DFT results

At the PBE level, SrRh₂ (Fd3̄m) shows an E_form of -0.24 eV/atom. According to vdW-DF-cx, Sn4TeSe3 (Pm) has an E_form of -0.39 eV/atom. According to r2SCAN, AgAuBe₆₈ (P3) has an E_form of 0.02 eV/atom. At the r2SCAN level, PaPtZn₂ (Fm3̄m) shows an E_form of -0.37 eV/atom. According to HSE06+D3, PbGeP2S6 (P21) has an E_form of -0.40 eV/atom. Experimentally, IrAl (Pm-3m) has a formation enthalpy of -185.5 kJ/mol (powder, direct synthesis calorimetry). According to r2SCAN, B2 IrAl (Pm3̄m) has an E_form of -1.04 eV/atom. At the r2SCAN level, ThTe (Fm3̄m) shows an E_form of -1.17 eV/atom. According to r2SCAN, Ti₂CuGa₅ (P4/mmm) has an E_form of -0.41 eV/atom. According to r2SCAN, ThAl4 (I4/mmm) has an E_form of -0.28 eV/atom. At the r2SCAN level, NaLaBe₄N₄ (I422) shows an E_form of -1.13 eV/atom. According to r2SCAN, LaPdSb (P63mc) has an E_form of -1.27 eV/atom. According to r2SCAN, Th3P4-type Ti₃N₄ (I4̄3d) has an E_form of -1.48 eV/atom. At the r2SCAN level, Li₃Sc(BO₃)₂ (P2₁/c) shows an E_form of -2.79 eV/atom. According to r2SCAN+rVV10, Ag₂WTe₄ (I4̄2m) has an E_form of 0.03 eV/atom. According to r2SCAN, MgRhZn₂ (I4/mmm) has an E_form of -0.40 eV/atom. At the LDA level, Sr₃Y₂Pd₅ (P4/mmm) shows an E_form of -0.68 eV/atom. According to r2SCAN, LuCu₄Be (R3m) has an E_form of -0.20 eV/atom. According to r2SCAN+rVV10, GdOI (P4/nmm) has an E_form of -3.00 eV/atom. According to r2SCAN+D4, tetragonal BiOI has an E_form of -1.08 eV/atom. At the r2SCAN level, CuHg (Pm3̄m) shows an E_form of 0.19 eV/atom. According to r2SCAN, BaPdP (P213) has an E_form of -1.11 eV/atom. At the r2SCAN+rVV10 level, HfTiSe (P4/nmm) shows an E_form of -0.91 eV/atom. According to r2SCAN, BaSc4Au3Pb (P4/nmm) has an E_form of -0.79 eV/atom. According to r2SCAN+rVV10, NaLaTe₂ (I4₁/amd) has an E_form of -1.64 eV/atom. At the r2SCAN+rVV10 level, Cu2ScS2 (P-3m1) shows an E_form of -0.88 eV/atom. According to r2SCAN, Ca3Pr3Mg4Pd12 (R3m) has an E_form of -0.72 eV/atom. Measurements on YTaO4 (M' monoclinic, P2/c) find a formation enthalpy of -2067 kJ/mol (powder, 298 K, oxide melt solution calorimetry with literature oxide enthalpies). According to r2SCAN, T-YTaO₄ (I4₁/a) has an E_form of -3.55 eV/atom. At the r2SCAN level, PrFeSi₃ (I4mm) shows an E_form of -0.45 eV/atom. At the r2SCAN level, BaYPt₂ (Pmmn) shows an E_form of -1.06 eV/atom. According to r2SCAN+rVV10, CsSrI₃ (Pm3̄m) has an E_form of -1.85 eV/atom. According to r2SCAN, YAl₄ (Cmmm) has an E_form of -0.28 eV/atom. At the r2SCAN level, Mo₂CBi₂ (P6₃/mmc) shows an E_form of 0.12 eV/atom.